First-principles data

formula & space group & lab value & theory & V/N [Å3/atom] \\
\hline
LaCuSnSeS2 & Cmcm & - & DFT (r2SCAN) & 24 \\
NH4Cl·NH3 & Pca2_1 & - & r2SCAN+rVV10 & 13 \\
ordered Cs0.5Na0.5InBi & P-3m1 & - & r2SCAN+rVV10 & 35 \\
EuMg2Sb2 & P-3m1 & volume = 29.49 Å³/atom (diffraction) & r2SCAN+rVV10 & 29 \\
Ca2Au2Sn3 & C2/m & - & DFT (r2SCAN) & 25 \\
YbO2 & C2/m & - & DFT (r2SCAN) & 12 \\
Rb2PdI2Cl4 & I4/mmm & - & r2SCAN+rVV10 & 30 \\
NbFeCoIn & F-43m & - & DFT (r2SCAN) & 15 \\
Tl5CeSe4 & C2/m & - & r2SCAN+rVV10 & 31 \\
Zr3Ni2Pd2Sb4 & Pm & - & DFT (r2SCAN) & 20 \\
Sr4BiSbN & Cmcm & - & r2SCAN+rVV10 & 31 \\
ZrVGa2 & Pnma & - & DFT (r2SCAN) & 17 \\